Simulation summary

Cl3 Cs2 I3 Th1 [R3m, No. 160] by r2SCAN meta-GGA → formation energy from the elements -2.06 eV per atom
Fe4 Ni1 O8 [C2/m, No. 12] by r²SCAN+U → maximum magnetic moment on an individual atom 3.71 Bohr magnetons, magnetic polarization J 0.00 T, spin polarization ratio at the Fermi energy (absolute value) 100 %, energy of the lowest non-ferromagnetic order relative to the ferromagnetic state -163.1 meV per magnetic atom
Cu1 I1 K2 O6 [P-3m1, No. 164] by r2SCAN meta-GGA → net spin moment 0.00 μ_B/atom
Br3 Cr1 Cs1 [C2/c, No. 15] by DFT (PBE) → formation energy from the elements -1.15 eV per atom
CoWO4·H2O [C2/m, No. 12] by r²SCAN+U → net spin moment 0.00 μ_B/atom
Cd8 I26 Mn5 [P-1, No. 2] by r²SCAN+rVV10 → calculated lowest direct bandgap 2.22 eV
(10-11)-oriented Ni1 P1 Zr1 surface [P63/mmc, No. 194], spin-paired calculation by r2SCAN meta-GGA → surface energy per unit area 2.20 J/m^2
Mn2FePd6Zn [I-4m2] by r2SCAN meta-GGA → maximum magnetic moment on an individual atom 4.06 Bohr magnetons, magnetic polarization J 0.00 T, spin polarization ratio at the Fermi energy (absolute value) 0.0 %, energy of the lowest non-ferromagnetic order relative to the ferromagnetic state -122 meV per magnetic atom
Cl1 K1 O4 [F-43m, No. 216] by DFT (PBE) → volume per atom 18.8 Å³ per atom; vs measured: volume = 17.37 Å³/atom (diffraction)
La3 Li1 Mn1 Sb4 [I212121, No. 24] by r2SCAN meta-GGA → net spin moment 0.00 μ_B/atom
PbAs2O6 [P-31m] by r²SCAN+rVV10 → volumetric mass density 6.64 g/cm^3, formation energy with respect to competing phases -75 meV/atom, cohesion energy 4.38 eV per atom; vs measured: density = 6.42 g/cm³ (288 K, specific gravity 15/15 C, crystalline salt)
Ba2 Br2 O2 Zn1 [I4/mmm, No. 139] by r2SCAN meta-GGA → volume per atom 22.2 Å³ per atom